DFT results

w-BN in P63mc, +0.75% biaxial strain in the (0001) plane; GGA-PBEsol (remark: without LO-TO splitting); highest zone-center phonon frequency: 1109 cm-1; vs measured: unstrained BN (hexagonal layered (h-BN), P63/mmc): highest zone-centre phonon = 1365 cm⁻¹ (powder, Raman spectroscopy)
cubic HgTe in F-43m, No. 216, on the lattice of CdTe; GGA-PBE (remark: without LO-TO splitting); highest zone-center phonon frequency: 101 cm-1; vs measured: HgTe (zinc blende, F-43m): highest zone-centre phonon = 116 cm⁻¹ (film, 1.5 K, resonant Raman scattering)